Simulation summary

tetragonal Cu2SrSe4 in I41/a | DFT (r2SCAN) | formation energy -0.69 eV per atom
rhombohedral Ni3Pt5Co2Si5 in R3m | DFT (r2SCAN) | formation energy -0.16 eV per atom
tetragonal Al2GaTl2N5 in I-4m2 | PET-OMat-S+D3(BJ) (machine-learned potential) | formation energy -0.34 eV per atom
Al7P2As3Sb2 in R3m | DFT (PBEsol) | formation energy -0.33 eV per atom
orthorhombic InCu3S6 in Cmmm | DFT-LDA (remark: doubtful: it includes the strain energy of another functional's geometry) | formation energy -0.19 eV per atom
monoclinic AuAg2TlS2 in C2/c | DFT (r2SCAN) | formation energy -0.21 eV per atom
monoclinic Al5Cu2Co2Ag in C2/m | DFT-LDA (remark: doubtful: it includes the strain energy of another functional's geometry) | formation energy -0.33 eV per atom
rhombohedral Al3Tl2In2As7 in R3m | DFT (r2SCAN) | formation energy -0.32 eV per atom
monoclinic Ir4BSi in C2/m | RPA@r²SCAN | formation energy -0.16 eV per atom
Zr2SnSe6 in P-31m | DFT-LDA (remark: doubtful: it includes the strain energy of another functional's geometry) | formation energy -0.94 eV per atom
trigonal Zn4CdMgS6 in P3m1 | WC | formation energy -0.88 eV per atom
tetragonal Cu3CoSc4 in P4/mmm | r²SCAN+rVV10 | formation energy -0.30 eV per atom
trigonal ordered In0.5Ga0.5P0.25Sb0.75 in P3m1 | rVV10 | formation energy -0.05 eV per atom
tetragonal Ga2CuPtSr in P4/nmm | r²SCAN+D3(BJ)-ATM | formation energy -0.65 eV per atom
Bi3InS6 in R3m | rMS-RPBEl (remark: doubtful: it includes the strain energy of another functional's geometry) | formation energy -0.26 eV per atom
tetragonal uranium nitride chloride (UNCl) in P4/nmm | MACE-MPA-0 (machine-learned potential) | formation energy -1.68 eV per atom
trigonal ordered Sc0.25In0.25Al0.5N in P3m1 | PET-OMat-S (machine-learned potential) | formation energy -1.04 eV per atom
CuGeSiP3 in Cc | PET-MAD-S 1.6 (machine-learned potential) | formation energy -0.20 eV per atom
monoclinic AuIr3Hf4 in Pm | DFT-LDA (remark: doubtful: it includes the strain energy of another functional's geometry) | formation energy -0.85 eV per atom
tetragonal CuZnPtFe in I-4m2 | MACE-MPA-0 (machine-learned potential) | formation energy -0.17 eV per atom
Hf3SnS5Se3 in P3m1 | PET-OMat-S (machine-learned potential) (remark: doubtful: it includes the strain energy of another functional's geometry) | formation energy -1.22 eV per atom
tetragonal Al4NiLu2Si2 in I4/mmm | WC (remark: doubtful: it includes the strain energy of another functional's geometry) | formation energy -0.60 eV per atom
cubic rhodium germanide (RhGe) in F-43m | r²SCAN+rVV10 (remark: doubtful: it includes the strain energy of another functional's geometry) | formation energy 0.01 eV per atom; vs experiment: RhGe (Pnma): formation enthalpy -113.8 kJ/mol (direct synthesis calorimetry)
ZrGaAl2 in P4/mmm | DFT-LDA | formation energy -0.51 eV per atom
monoclinic IrNa4S4 in C2/m | vdW-DF-cx (remark: not the ground state; doubtful: it includes the strain energy of another functional's geometry) | formation energy -0.78 eV per atom
BiNbO4 in P2/c | DFT (r2SCAN) | formation energy -2.34 eV per atom
TiPt2S2Se4 in P3m1 | HSE06+D3(BJ) (remark: doubtful: it includes the strain energy of another functional's geometry) | formation energy -0.75 eV per atom
tetragonal Bi2SnPb in I-42d | DFT (r2SCAN) | formation energy 0.21 eV per atom
ScAgZnAl in F-43m | DFT-LDA | formation energy -0.39 eV per atom
Ca4Cu8PbGeAs6 in I-42m | hybrid DFT (HSE06) | formation energy -0.54 eV per atom
monoclinic AlInGe2O7 in C2/m | MACE-MPA-0 (machine-learned potential) | formation energy -2.09 eV per atom
trigonal Sn3Nb2S2Se8 in P3m1 | r²SCAN+rVV10 | formation energy -0.64 eV per atom